Calculated properties

formula & space group & system & theory & result & measured \\
\hline
TiSnS$_3$ & P2$_1$/m, No. 11 & - & r²SCAN+rVV10 & crystallographic density D$_x$ 3.84 g/cc; cohesive energy (E$_{coh}$) 4.59 eV per atom & - \\
CsTl3(CO3)Cl2 & Pm & - & r²SCAN+rVV10 & cell volume per atom 24.2 Å³/atom & - \\
sodium nickelate (NaNiO$_2$) & C2/c, No. 15 & - & r²SCAN+U & crystallographic density D$_x$ 4.83 g/cc & NaNiO2 (monoclinic low-temperature form, C2/m): density 4.72 g/cm³ \\
NiMn$_2$F$_6$ & P2/m, No. 10 & - & r²SCAN+U & formation energy from the elements -2.70 eV per atom & - \\
Bi$_2$HfO$_4$Se & Pc, No. 7 & - & r²SCAN+rVV10 & magnetic moment per atom 0.00 μB per atom & - \\
silver(I) tungstate (Ag$_2$WO$_4$) & Fmm2, No. 42 & - & DFT-HSE06 & magnetic moment per atom 0.00 μB per atom & - \\
cesium auride (CsAu) & Pnma, No. 62 & - & r²SCAN+rVV10 & cell volume per atom 38.1 Å³/atom & CsAu (Pm-3m): volume 38.71 Å³/atom (diffraction) \\
Ba$_2$Hf$_2$O$_5$Cl$_2$ & I4/mmm, No. 139 & - & DFT-HSE06 & calculated E$_g$ 5.56 eV & - \\
vacancy-ordered double perovskite cesium tin(IV) bromide & - & start: r²SCAN & G₀W₀@r²SCAN & minimum direct gap from r²SCAN-based G₀W₀ 3.60 eV; minimum direct gap minus fundamental gap from G0W0 on top of r2SCAN 0.02 eV & - \\
BaMn(CO3)2 & R-3 & - & r²SCAN+U & calculated E$_g$ 4.12 eV & - \\
Cs$_2$KTlBr$_6$ & Fm$\bar{3}$m, No. 225 & - & DFT-HSE06 & calculated E$_g$ (direct) 2.60 eV & - \\
BaPd4P4 & I4/mmm & no spin & r²SCAN+rVV10 & crystallographic density D$_x$ 6.60 g/cc; cohesive energy (E$_{coh}$) 4.32 eV per atom; DOS at E$_F$ 0.585 per eV per atom & - \\
Ca$_3$CdSn$_2$ & P$\bar{3}$m1, No. 164 & - & DFT-r2SCAN & crystallographic density D$_x$ 4.66 g/cc; decomposition energy (negative if stable) 55 meV per atom; cohesive energy (E$_{coh}$) 2.93 eV per atom; DOS at E$_F$ 0.38 per eV per atom & - \\
LaCoRuAs2 & Cccm & - & DFT-r2SCAN & modulus of elasticity in shear 50 GPa; Young's modulus of elasticity 131 GPa & - \\
Sr$_2$Ca$_5$Ir$_3$N$_{10}$ & P4mm, No. 99 & - & DFT-r2SCAN & formation energy from the elements -0.71 eV per atom & - \\
La$_2$NiO$_4$ & I4/mmm, No. 139 & - & r²SCAN+U & magnetic moment per atom 0.00 μB per atom & - \\
hexagonal cesium tetrafluoroaluminate & - & - & DFT-HSE06 & calculated E$_g$ (direct) 9.22 eV; crystallographic density D$_x$ 3.97 g/cc; decomposition energy (negative if stable) -10 meV per atom & - \\
SrHgS$_2$ & R$\bar{3}$m, No. 166 & - & DFT-HSE06 & calculated E$_g$ 1.90 eV & - \\
PbFCl-type calcium bromide fluoride & - & - & DFT-HSE06 & formation energy from the elements -3.16 eV per atom & - \\
molybdenum diphosphide (MoP$_2$) & C2/m, No. 12 & - & DFT-r2SCAN & cell volume per atom 14.6 Å³/atom & - \\
ScTiBN & Cmcm, No. 63 & - & DFT-r2SCAN & cell volume per atom 11.1 Å³/atom & - \\
Sc$_2$Cr$_2$O$_7$ & C2/m, No. 12 & - & r²SCAN+U & magnetic moment per atom 0.00 μB per atom & - \\
GdNiSi$_3$ & Cmmm, No. 65 & - & DFT-PBE & maximum magnetic moment on an individual atom 6.97 Bohr magnetons; saturation magnetization 0.00 T; abs(P(E$_F$)) 0.0 %; energy of the lowest non-ferromagnetic order relative to the ferromagnetic state -4 meV per magnetic atom & - \\
CoCr$_2$O$_7$ & R$\bar{3}$c, No. 167 & - & r²SCAN+U & formation energy from the elements -1.57 eV per atom & - \\
Pa1 S3 Tl1 & Pm-3m & gap: HSE06, wavelength: 589, thickness: 500 & r²SCAN+rVV10 with independent particles and HSE06's gap, where absorption reaches 1 per μm & E(α = 1 μm⁻¹) 2.19 eV & - \\
KTl$_2$AlF$_6$ & Fm$\bar{3}$m, No. 225 & - & DFT-HSE06 & calculated E$_g$ 5.89 eV & - \\
RbAcMg$_2$S$_4$ & R$\bar{3}$m, No. 166 & - & r²SCAN+rVV10 & crystallographic density D$_x$ 3.66 g/cc; decomposition energy (negative if stable) 126 meV per atom; cohesive energy (E$_{coh}$) 4.39 eV per atom & - \\
RbLuTeS & R3m, No. 160 & - & r²SCAN+rVV10 & cell volume per atom 30.2 Å³/atom & - \\
CsRb2Au3Te3 & R-3c & - & r²SCAN+rVV10 & crystallographic density D$_x$ 6.42 g/cc; decomposition energy (negative if stable) 32 meV per atom; cohesive energy (E$_{coh}$) 3.10 eV per atom & - \\
Rh2BiSb & Pmn21 & - & DFT-r2SCAN & magnetic moment per atom 0.00 μB per atom & - \\
La$_2$Cr$_2$As$_2$O$_3$ & I4/mmm, No. 139 & - & DFT-r2SCAN & crystallographic density D$_x$ 6.33 g/cc; cohesive energy (E$_{coh}$) 5.50 eV per atom & - \\
Rb3Pb3Bi & R3c & - & DFT-r2SCAN & cell volume per atom 46.8 Å³/atom & - \\